- HgZn$_4$SSe$_4$ in No. 160: HSE06 hybrid DFT formation energy from the elements -0.75 eV atom⁻¹
- MgGdPtGe2 in I-4m2: DFT (PBEsol) V/N 18.5 Å³/atom
- alpha-Bi$_2$O$_3$ in No. 14: r2SCAN meta-GGA softest optical mode frequency at q = 0 (negative if unstable) 37.72 cm-1, relative permittivity ε$_r$ (electronic contribution, averaged over directions) 5.918, zero-frequency electronic refractive index (directional average) 2.433 [observed: refractive index = 2.42 (α (bismite), at 589 nm)]
- In$_2$P$_2$S$_2$TeSe$_5$ in No. 1: DFT (PBEsol) V/N 27.3 Å³/atom
- B$_2$AsSb in No. 160, +3% strain applied along the [1$\bar{1}$00] axis: r2SCAN meta-GGA lattice constant a 3.635 Å, lattice parameter c 17.40 Å, density 5.558 g/cm3, mean nearest-neighbour (NN) spacing 2.128 Å, shortest As–X distance (X in the first shell) 2.062 Å, distance from arsenic to the furthest atom in its first coordination sphere 2.213 Å
- Rh$_4$Cu in No. 87: HSE06 hybrid DFT C33 365.4 GPa, C44 157.6 GPa, maximum phonon frequency at Γ (simulation cell) 227.2 cm-1, Poisson's ratio (Voigt–Reuss–Hill average) 0.286, polycrystalline longitudinal sound velocity 5.940 km/s, transverse sound velocity v$_t$ of the polycrystalline aggregate 3.252 km/s
- Rb$_3$GaP$_2$O$_8$ in No. 12: MACE-MPA-0 (machine-learned potential) softest optical mode frequency at q = 0 (negative if unstable) 58.84 cm-1
- Hg$_7$S$_5$Se$_2$ in No. 160: DFT (PBEsol) B$_0$ 57 GPa
- Li$_2$CsCl$_3$ in No. 71: HSE06 hybrid DFT calculated lowest direct bandgap 6.655 eV
- AlB$_2$N$_3$ in No. 8, -1% (001) biaxial strain: r2SCAN+rVV10 lattice constant a 5.671 Å, lattice parameter b 2.603 Å, lattice parameter c 7.011 Å, density 2.975 g/cm3, mean nearest-neighbour (NN) spacing 1.531 Å, shortest B–X distance (X in the first shell) 1.468 Å
- PtGe$_2$ in No. 225, in the PtSn$_2$ lattice: MACE-MPA-0 (machine-learned potential) (remark: without LO-TO splitting) highest optical phonon frequency at Γ 92 cm-1
- TaW$_5$ in No. 65, at 1.5 GPa: CHGNet 0.3.0 (machine-learned potential) softest optical mode frequency at q = 0 (negative if unstable) 58.98 cm-1
- BaMg2As2 in I4/mmm: PBEsol on HSE06 bands+SOC electron mobility averaged over all directions at 300 K 116.0 cm² V⁻¹ s⁻¹, 300 K electron mobility parallel to the basal plane 119.3 cm² V⁻¹ s⁻¹, 300 K electron mobility along the crystallographic c-axis 109.5 cm² V⁻¹ s⁻¹, μ$_p$ at 300 K (isotropic average) 31.13 cm² V⁻¹ s⁻¹, hole mobility within the (001) plane at 300 K 20.67 cm² V⁻¹ s⁻¹, c-axis μ$_p$ at 300 K 52.05 cm² V⁻¹ s⁻¹
- Mo$_2$SiGe in No. 65: PET-OMat-S (machine-learned potential) formation energy from the elements 0.08 eV atom⁻¹
- Pb4SnSe2Te3 in R3m: GFN1-xTB (tight binding) C44 113.4 GPa, Poisson's ratio (Voigt–Reuss–Hill average) 0.281, polycrystalline longitudinal sound velocity 4.296 km/s, transverse sound velocity v$_t$ of the polycrystalline aggregate 2.371 km/s, Debye temperature from elastic wave velocities 260.7 K
- BaMgTe$_2$ in No. 166: r2SCAN meta-GGA formation energy from the elements -1.47 eV atom⁻¹
- LaInO3 in P63/mmc: r2SCAN meta-GGA softest optical mode frequency at q = 0 (negative if unstable) 70.89 cm-1, relative permittivity ε$_r$ (electronic contribution, averaged over directions) 4.179, zero-frequency electronic refractive index (directional average) 2.044, birefringence (n$_e$ − n$_o$) -0.025
- Mg5NbO6 in C2/m: r2SCAN+rVV10 (remark: doubtful: a missing or small moment may come from starting with too little spin, or none) mean density of states in a window of roughly ±0.4 eV centred on E$_F$ 0.566 states/eV per atom
- monoclinic Mg2Zn4TeSSe4 in No. 12, at the lattice parameters of Mg2Cd4TeSSe4: r2SCAN meta-GGA (remark: without LO-TO splitting) highest optical phonon frequency at Γ 242 cm-1
- C54 TiGe$_2$ in No. 70, -2% (100) biaxial strain: HSE06 hybrid DFT V/N 15.2 Å³/atom [observed: unstrained TiGe2 (Fddd): volume = 15.97 Å³/atom (diffraction)]
- Ta$_2$CrRu in No. 225, in the Ta$_2$WRu lattice: r2SCAN meta-GGA mean nearest-neighbour (NN) spacing 2.765 Å, average distance from the Cr site to its 8 nearest neighbors 2.765 Å
- LiVOsSn in No. 216: HSE06 hybrid DFT calculated lowest direct bandgap 1.377 eV, hole effective mass (harmonic mean over directions) 0.507 mₑ
- B2 CoAl in No. 221: HSEsol mean density of states in a window of roughly ±0.2 eV centred on E$_F$ 0.194 states/eV per atom, average electron speed at the Fermi level 3.732 10⁵ m/s
- tetragonal ZrO$_2$, at 10 GPa: HSE06 hybrid DFT calculated lowest direct bandgap 5.876 eV [observed: ZrO2 (tetragonal, P42/nmc): smallest direct gap = 5.87 eV (film, nanostructure, 5 nm layers in Al2O3 nanolaminate, Al2O3 absorption subtracted, optical transmission and reflection)]